Simulation summary

- rhombohedral CaBa₂B₂O₆ in R-3m, No. 166: HSE06@PBE calculated minimum direct band gap 6.029 eV
- orthorhombic Cu₂GeS₃ in Imm2, No. 44: MS-PBEl average DOS within approximately ±0.2 eV of the Fermi level 0.069 states/eV per atom
- tetragonal GaHg₂AgTe₄ in I-42m, No. 121, biaxially strained by -2.25% in the (001) plane: r2SCAN a-axis lattice constant 6.316 Å, lattice parameter c 13.05 Å, crystallographic density Dx 6.949 g/cm³, mean nearest-neighbor separation 2.703 Å, distance from silver to the closest atom in its first coordination shell 2.769 Å, maximum distance from Ag to its first-shell neighbors 2.769 Å
- tetragonal Pd₂FeMn in I4/mmm, No. 139, lattice parameters set to TiFePd₂ values: r2SCAN mean nearest-neighbor separation 2.724 Å, average distance from the Mn site to its 12 nearest neighbors 2.727 Å
- cubic perovskite AlBiO3 in Pm-3m: SCAN cell volume per atom 11 A^3/atom
- delta′-NbN in P6₃/mmc, No. 194, +3% [11-20] uniaxial strain: optB88-vdW average DOS within approximately ±0.2 eV of the Fermi level 0.222 states/eV per atom, average electron speed at the Fermi level 4.417 10⁵ m/s, E_strain 13.91 meV atom⁻¹, uniaxial normal stress (compression negative) 13.33 GPa
- orthorhombic TaLaO₄, -1.5% [100] uniaxial strain: r2SCAN cell volume per atom 14 A^3/atom; vs observed: unstrained TaLaO4 (Cmc21): volume 13.63 Å³/atom (diffraction)
- Zr5WZn2 in I4/mmm, -3% biaxial strain in the (110) plane, other dimensions held: CHGNet 0.3.0 (machine-learned potential) E_strain 24.49 meV atom⁻¹, avg. in-plane stress (+ = tension) -6.940 GPa
- trigonal Mo₂Ti₂SSe₇ in P3m1, No. 156: vdW-DF2 (remark: doubtful: it includes the strain energy of another functional's geometry) formation energy per atom -0.7 eV per atom
- LiSc2BiO6 in R3, R3 order with 100% unlike pairs: HSE06 calculated E_gap 3.7 eV
- cubic BiTiPbNaO₆ in F-43m, No. 216: mBJ (remark: doubtful) harmonic average of the effective mass of holes over crystal directions 1.824 mₑ
- Mg3ZnGe8O20 in Pm: r2SCAN formation energy per atom -2.0 eV per atom
- AuSn in P4/mmm: LDA average DOS within approximately ±0.2 eV of the Fermi level 0.431 states/eV per atom, average electron speed at the Fermi level 11.96 10⁵ m/s
- cubic TiHfBiKO₆ in F-43m, No. 216: HSE06 calculated E_gap 2.4 eV
- fluorite-type NpH₂: PBEsol (remark: not the ground state) a-axis lattice constant 5.142 Å, crystallographic density Dx 11.68 g/cm³, mean nearest-neighbor separation 2.227 Å, distance from neptunium to the closest atom in its first coordination shell 2.227 Å, maximum distance from Np to its first-shell neighbors 2.227 Å; vs observed: a = 5.343 Å, density 10.41 g/cm³ (fluorite)
- C4H5BrIN3 in P-1: PET-MAD-S 1.6+D3(BJ) (machine-learned potential) (remark: without LO-TO splitting) ω_max(Γ) 3501 1/cm